Simulation summary

crystal  space group  case  functional  remark  result  experiment
pyrite-type PdAs2  -  -  MACE-MPA-0 (machine-learned potential)  -  frequency of the lowest Γ-point optical mode (negative values denote imaginary frequencies) 85.28 cm-1  -
CsCl-type AlRu  -  -  GGA-PBEsol  -  C44 136.9 GPa; Poisson's ratio from the Hill-averaged bulk and shear moduli 0.277; polycrystalline P-wave velocity 6.819 km s⁻¹; polycrystalline transverse sound velocity 3.789 km s⁻¹; Debye temperature Θ_D from the average sound velocity 531.7 K  Poisson's ratio = 0.28 (polycrystal, experimental column of Table 8)
HfSi7C8  P3m1  in the GeSi7C8 lattice  GFN1-xTB (tight binding)  -  computed lowest direct band-gap energy E_dir 1.432 eV  -
Al12Zr3Sc  P4mm  -  MACE-MPA-0 (machine-learned potential)  without LO-TO splitting  maximum zone-center phonon frequency (no LO-TO splitting) 346 cm-1  -
Zn4CuMgO6  P3m1  (0001) biaxial strain, ε = +1.5%  GGA-PBE  doubtful: the average over energy may be far from the value at the Fermi level itself, and can even change the other way  density of electronic states g(E) within roughly 0.4 eV on either side of the Fermi level 0.247 states/eV per atom  -
Al3InP2As2  Pm  -  PBE+D3(BJ)  -  V/N 22.8 Å³/atom  -
In3GaAs2Bi2  P-4m2  -  MACE-MPA-0+D3(BJ) (machine-learned potential)  -  C44 23.39 GPa; Poisson's ratio from the Hill-averaged bulk and shear moduli 0.359; polycrystalline P-wave velocity 3.314 km s⁻¹; polycrystalline transverse sound velocity 1.554 km s⁻¹; Debye temperature Θ_D from the average sound velocity 164.6 K  -
Hf5SiN8  I-4  under 2 GPa  HSE06@PBE  -  computed band gap E_g 2.69 eV  -
PtPd3  P-6m2  at 2 GPa  LAK  -  computed band gap E_g 0.00 eV  -
HgSr  Pm-3m  -  MACE-MPA-0 (machine-learned potential)  -  G_VRH 16.51 GPa; VRH-averaged elastic modulus E 41.08 GPa; C11 45.63 GPa; C12 17.32 GPa; C44 18.30 GPa; Poisson's ratio from the Hill-averaged bulk and shear moduli 0.244  -
InTe  P-6m2  -  PBE+D3(BJ)  -  C33 32.80 GPa; C44 11.11 GPa  -
Na2TaNbO6  P4/mmm  +1.2% uniaxial strain along [110]  LDA  -  V/N 12.1 Å³/atom  -
Ga3Fe  P42/mnm  (001) biaxial strain, ε = +1.2%  r²SCAN  -  length of lattice vector a 6.260 angstrom; c-axis length 6.407 angstrom; D_calc 7.010 g/cm3; mean nearest-neighbour (NN) spacing 2.368 angstrom; shortest bond length from Fe to its first coordination sphere 2.361 angstrom; maximum first-shell Fe–neighbour separation r_max 2.781 angstrom  unstrained Ga3Fe (tP16, P42/mnm): a = 6.263, c = 6.556 Å
V2CSi  Pmmn  under 3 GPa  r²SCAN  -  density of electronic states g(E) within roughly 0.2 eV on either side of the Fermi level 0.635 states/eV per atom  -
ZnW6SiS6  P-6  -  GGA-PBE  -  density of electronic states g(E) within roughly 0.4 eV on either side of the Fermi level 0.311 states/eV per atom  -
CuLi2As  Fm-3m  -  WC  -  density of electronic states g(E) within roughly 0.2 eV on either side of the Fermi level 0.304 states/eV per atom; Fermi velocity averaged over the Fermi surface 5.846 10⁵ m/s  -